DFT results

With r2SCAN, we obtain for the (015) surface of WNi2 in #71 (without spin polarization) a specific surface energy of 3.10 J/m2.
Calculations on LaMg6In6 in #71 with r2SCAN yield a computed energy gap of 0.00 eV.
Calculations on Hg2BeTe3 in Cc with HSE06 yield a computed smallest valence-to-conduction band separation at the same k-point of 1.17 eV.
Calculations on the (10-10) surface of HfAsH in #187 with r2SCAN+rVV10 yield a specific surface energy of 2.15 J/m2.
Calculations on Li2PdO2 in #71 with phonons at Γ and the response to a field (r2SCAN+rVV10) yield a static dielectric constant εs (AMSET input) of 10.3 and an effective energy of the polar optical phonons of 73 meV.
Calculations on MgTe2O5 in #60 with r2SCANh (remark: without LO-TO splitting) yield a top zone-centre optical mode of 833 cm^-1.
With r2SCAN+U+rVV10 with the gap of HSE06, with independent particles, we obtain for Li2Mn2Si2O7 in #40 (gap: HSE06, wavelength: 248, period: 100, width: 30, height: 150) an index of refraction of the film at 248 nm of 1.87 and an optical constant k of the film at 248 nm of 0.03.
With r2SCAN, we obtain for the (11-21) surface of La3Ga3Al2SnO14 in #150 a specific surface energy of 1.18 J/m2.
Calculations on Mg2Co3O8 in #12 with r2SCAN yield a ρ_calc of 4.69 g cm⁻³, an energy above the convex hull of competing phases of 25 meV per atom and an atomisation energy per atom of 4.79 eV per atom.
With r2SCAN, we obtain for Bi6NpO12 in R-3 (remark: the magnetic order is undecided) a magnetic moment per atom of 0.05 μB/atom.
Calculations on monoclinic Sr2CaWO6 with HSE06 yield a computed energy gap of 4.67 eV. In the lab, it shows a band gap of 3.51 eV (double perovskite, powder, optical gap quoted from earlier work).
With r2SCAN, we obtain for the (111) surface of Li7NbO6 in P1 (remark: may be polar) a specific surface energy of 0.78 J/m2.
Calculations on Cr4SiS8 in #216 with r2SCAN yield a percentage of the positive CTE contribution offset by negative-Grüneisen modes at room temperature (r2SCAN) of 0.00 % and a r2SCAN full-QHA average linear CTE at room temperature of 9.7 ×10⁻⁶ K⁻¹.
With phonons alone in r2SCAN, at 300 K, we obtain for Ti4MoSe4 in #87 an electron mean free path λ at room temperature (r2SCAN, with any SOC correction) of 4.2 nm and an electron-phonon resistivity ρe-ph at room temperature of 66.80 μΩ-cm.
With r2SCAN, with a whole hole, we obtain for Lu2CI2 in R-3m (element: C, hole: whole) a C K-edge energy at the first inflection point (full core hole) of 284.6 eV, a full-core-hole first-peak position in C 1s XAS of 285.1 eV, a C K-edge XANES first-peak cross section (full core hole) of 2.796 Mb and a C K-edge XANES main peak position with a full core hole of 287.9 eV.
Calculations on ScMg3Pt4 in #51 with r2SCAN yield an ωp,mid/ωp,max (principal values) of 0.97, a solar absorptance of a flat surface of 31 %, a visible light transmittance of a film 10 nm thick of 29 %, a plasmonic FOM (−Re ε/Im ε) at 633 nm of 0.81, a power reflection coefficient at 633 nm of 71 % and a reflectivity difference ΔR between polarisations at λ = 633 nm of 10 points.
Calculations on Na3NiO3 in P-1 with HSE06 yield a computed energy gap of 3.16 eV.
Calculations on Pd21Ge8 in #88 with r2SCAN, with independent particles yield an optical constant k of the film at 248 nm of 1.89 and an index of refraction of the film at 248 nm of 1.67.
Calculations on Hf2TiN2 in #166 with r2SCAN yield an α²F-weighted log-average phonon energy from r2SCAN of 25.7 meV and a λ⟨ω²⟩ (r2SCAN) of 457 meV².
With PBEsol, we obtain for MgHg2CdTe4 in #121 (temperature: 300, grain: 20) a phonon contribution to the thermal conductivity along c at room temperature (Peierls–Boltzmann equation, GGA-PBEsol) of 0.88 W/(m K).
Calculations on Ag2GeTeO6 in #146 with r2SCAN yield a ρ_calc of 6.60 g cm⁻³, an energy above the convex hull of competing phases of -7 meV per atom and an atomisation energy per atom of 3.92 eV per atom.
With HSE06+D3, we obtain for Al2CS in #164 (temperature: 300) a κL along the highest-κL direction (BTE, HSE06, 300 K) of 117.07 W/(m K), an average isotopically pure lattice thermal conductivity at room temperature (BTE, HSE06) of 81.38 W/(m K), a proportion of heat-carrying phonon scattering due to 4-phonon interactions at room temperature (Peierls-Boltzmann equation, HSE06 hybrid functional) of 3.6 %, a mean free path above which phonons carry half of the heat at room temperature (Boltzmann transport, HSE06) of 327.2 nm, an a-axis lattice thermal conductivity at room temperature (BTE, HSE06) of 117.07 W/(m K) and a lattice thermal conductivity along the b axis at room temperature from the Boltzmann transport equation with HSE06 of 117.07 W/(m K).
Calculations on chalcopyrite CuGaTe2 in I-42d (temperature: 300) with r2SCAN yield a c-axis phonon thermal conductivity κph at room temperature (Boltzmann transport equation, r²SCAN meta-GGA) of 11.85 W/(m K). In the lab, CuGaTe2 (I-42d) shows a thermal conductivity of 8 W/(m K) (polycrystal, 295 K, laser flash with Dulong-Petit heat capacity).
With Boltzmann equation in r2SCAN, with Ga's mass set to 114.8, we obtain for CuCd2GaS4 in #121 (temperature: 300, grain: 20, mass of: Ga, mass: 114.8) a coherence fraction κC/(κP + κC) at room temperature from r2SCAN BTE calculations with one element's mass modified of 2.11 %, a Γ_4ph/Γ_total of heat-carrying phonons at room temperature (r2SCAN, BTE, mass of one element changed) of 17.9 %, a phonon mean free path at 50% cumulative lattice thermal conductivity at room temperature (BTE, r2SCAN, one element's mass changed) of 117.4 nm, a κL along a at room temperature (BTE, r2SCAN, one element's mass modified) of 6.07 W/(m K), a κl,b (300 K, BTE, r2SCAN, mass substitution on one element) of 6.07 W/(m K) and a c-axis lattice thermal conductivity at room temperature from the Boltzmann transport equation in r2SCAN with the atomic mass of one element altered of 5.60 W/(m K).